Simulation summary

wadsleyite (magnesium orthosilicate) (Imma, orthorhombic), iron incorporated on the magnesium sublattice (site 2 of 3), 1/16 substitution / DD-RSH-CAM / computed widest gap near the Fermi level 7.016 eV / computed gap between filled and empty levels 7.016 eV / net spin moment of the cell 4 μB / largest spin moment on one atom 3.766 μB [experiment: undoped Mg2SiO4 (forsterite, Pnma): band gap 8.7 eV (300 K, normal-incidence specular reflectance)]
Ga₃N₆Sc₂Y (C2/m, monoclinic) / LDA / computed widest gap near the Fermi level 1.311 eV / computed gap between filled and empty levels 1.311 eV
BaHgSnSr (F4̄3m, cubic) / HSE06 / computed widest gap near the Fermi level 0.471 eV / computed gap between filled and empty levels 0.471 eV
BaGa₂Se₄ (Cccm, orthorhombic), iodine incorporated on the selenium sublattice (site 1 of 2), 1/16 substitution / HSE06 / computed widest gap near the Fermi level 2.280 eV / computed gap between filled and empty levels 0.000 eV
chalcopyrite silver gallium sulfide / evGW@r2SCAN / computed widest gap near the Fermi level 2.239 eV / computed gap between filled and empty levels 2.239 eV [experiment: band gap 2.75 eV (298 K)]
Na2LiScCl6 (R3), neutral Sc vacancy, 40-atom cell / mBJ (remark: doubtful) / computed widest gap near the Fermi level 2.623 eV
strontium tungstate (C2/c, monoclinic), titanium incorporated on the strontium sublattice, 1/4 substitution / vdW-DF-cx / computed widest gap near the Fermi level 3.031 eV / computed gap between filled and empty levels 0.161 eV
BaNiO3 (P63mc) / PBE0 / computed widest gap near the Fermi level 3.896 eV / computed gap between filled and empty levels 3.896 eV
Cu2ZnSnS4 (I-42m), Y substituting for Sn, 1 in 4 / HSE06 / computed widest gap near the Fermi level 1.225 eV / computed gap between filled and empty levels 0.000 eV
CsNa₂P (Pmmn, orthorhombic) / PBEsol / computed widest gap near the Fermi level 0.330 eV / computed gap between filled and empty levels 0.330 eV
AgCd₂GaTe₄ (I4̄2m, tetragonal), indium incorporated on the gallium sublattice, 1/4 substitution / evGW0@r2SCAN / computed widest gap near the Fermi level 1.207 eV / computed gap between filled and empty levels 1.207 eV
BiO₄Te (Cc, monoclinic) / HSE06 / computed widest gap near the Fermi level 3.795 eV / computed gap between filled and empty levels 3.795 eV
BrC₂N₂NiRb (I4/mmm, tetragonal), neutral rubidium vacancy, cell size N_atoms = 28 / r2SCAN / computed widest gap near the Fermi level 1.132 eV / computed gap between filled and empty levels 0.000 eV
wurtzite-stannite copper zinc silicon selenide, antimony incorporated on the copper sublattice, 1/8 substitution / GW (G0W0@r2SCAN) / computed widest gap near the Fermi level 0.981 eV / computed gap between filled and empty levels 0.981 eV [experiment: undoped Cu2ZnSiSe4 (wurtz-stannite, Pmn21): band gap 2.15 eV (indirect, E perpendicular to c, extrapolated to 0 K)]
hexagonal chromium disilicide / DD-r2SCANH / computed widest gap near the Fermi level 0.813 eV / computed gap between filled and empty levels 0.813 eV [experiment: band gap 0.3 eV (300 K)]
lead hafnate (P2₁/m, monoclinic) / MGGAC / computed widest gap near the Fermi level 2.705 eV / computed gap between filled and empty levels 2.705 eV [experiment: PbHfO3 (perovskite, Pbam): band gap 3.4 eV (optical measurement)]
rock-salt SrO (Fm-3m), Si substituting for O, 1 in 16 / DD-r2SCANH (remark: doubtful) / computed widest gap near the Fermi level 1.766 eV [experiment: undoped SrO (Fm-3m): band gap 5.8 eV]
ilmenite NiTiO3 (R-3) / HSE06 (remark: not the ground state) / computed widest gap near the Fermi level 3.932 eV / computed gap between filled and empty levels 3.932 eV / largest spin moment on one atom 1.733 μB [experiment: ordered moment 2.25 μB (powder, for Ni, neutron diffraction)]
fergusonite lutetium niobate (C2/c, monoclinic), cadmium incorporated on the lutetium sublattice, 1/4 substitution / r2SCAN / computed widest gap near the Fermi level 3.891 eV / computed gap between filled and empty levels 0.000 eV
CdCl₄CuH₈O₄ (P1̄, triclinic), neutral interstitial cadmium, cell size N_atoms = 36 / r2SCAN0 / computed widest gap near the Fermi level 4.419 eV / computed gap between filled and empty levels 4.419 eV / net spin moment of the cell 0.000 μB / largest spin moment on one atom 0.000 μB
lithium zinc phosphate (I4̄, tetragonal), germanium incorporated on the phosphorus sublattice, 1/5 substitution / PBEsol / computed widest gap near the Fermi level 3.835 eV / computed gap between filled and empty levels 0.000 eV
MgCd3STe3 (P3m1) / MS2 / computed widest gap near the Fermi level 1.116 eV / computed gap between filled and empty levels 1.116 eV
AgHg2GaTe4 (I-42m), Sb substituting for Te, 1 in 16 / HSE06 / computed widest gap near the Fermi level 0.456 eV / computed gap between filled and empty levels 0.000 eV
isokite (CaFMgO₄P) / HISS / computed widest gap near the Fermi level 8.787 eV / computed gap between filled and empty levels 8.787 eV